| Compound | Symmetry | Method | Mean atomic volume [Å³/atom] | observed |
|---|---|---|---|---|
| C2H7N4O5PZn | P2_1/c, No. 14 | r2SCAN+rVV10 | 8.7 | - |
| Mg7Ga2Al2 | C2/m, No. 12 | r2SCAN | 20.2 | - |
| Mg5Pt4Cu | P4/mmm, No. 123 | r2SCAN | 15.4 | - |
| (NH4)2Se2 | Amm2, No. 38 | r2SCAN+rVV10 | 12.3 | - |
| Ge11Si18As3 | P1, No. 1 | r2SCAN | 21.4 | - |
| C24H38N6O4P2PdS4 | P-1, No. 2 | r2SCAN+rVV10 | 10.1 | - |
| HfNbRu2 | Fm-3m | r2SCAN | 16.3 | - |
| Pu2Sc2CBi2 | I4/mmm, No. 139 | r2SCAN | 24.6 | - |
| YRh3P | I4mm, No. 107 | r2SCAN | 16.3 | - |
| RbAl(SeO4)2 | P-3m1, No. 164 | r2SCAN | 15.9 | - |
| CrAm2TaO6 | C2/m, No. 12 | r2SCAN+U | 12.2 | - |
| Hf3Zr3CuSb2 | P-62m, No. 189 | r2SCAN | 21.2 | - |
| neptunium disilicide | I4_1/amd, No. 141 | r2SCAN | 19.0 | - |
| C18H10N4 | C2/c, No. 15 | r2SCAN+rVV10 | 10.4 | - |
| PdPt8B5 | C2/m, No. 12 | r2SCAN | 12.9 | - |
| HfOSe | P2_13, No. 198 | r2SCAN | 16.3 | - |
| Sc8PSe3S4 | R-3m, No. 166 | r2SCAN | 18.8 | - |
| MgNi9Al2 | P4/mmm, No. 123 | r2SCAN | 11.2 | - |
| Ba3SrGe2O8 | P-3m1, No. 164 | r2SCAN | 16.9 | - |
| Ca3Pd3Sn | Cmcm, No. 63 | r2SCAN | 23.3 | - |
| Ti3AgN | Pm-3m | r2SCAN | 14.1 | - |
| C12H16I3KMnO15 | P1, No. 1 | r2SCAN+U+rVV10 | 11.7 | volume = 12.11 Å³/atom (296 K, diffraction) |
| C14H16Cl2PtS2 | P-1 | r2SCAN+rVV10 | 11.0 | volume = 11.44 Å³/atom (150 K, diffraction) |
| TaFe5 | F-43m, No. 216 | r2SCAN | 12.8 | - |
| LaTiSi2O7 | C2, No. 5 | r2SCAN+U | 12.5 | - |
| ZnCrAs2O7 | P21/c | r2SCAN+U | 12.4 | - |
| Sr2AgSn | P4/mmm, No. 123 | r2SCAN | 31.4 | - |
| Ba2PtZrO6 | Fm-3m, No. 225 | r2SCAN | 13.8 | - |
| LaTiGe3 | P63/mmc | r2SCAN | 20.4 | - |
| LaPd4As3 | P4/mmm, No. 123 | r2SCAN | 18.6 | - |
| cuprous hexafluorophosphate | Fm-3m, No. 225 | r2SCAN | 14.1 | - |
| K3Ce2PuTe6 | C2/m, No. 12 | r2SCAN+rVV10 | 37.3 | - |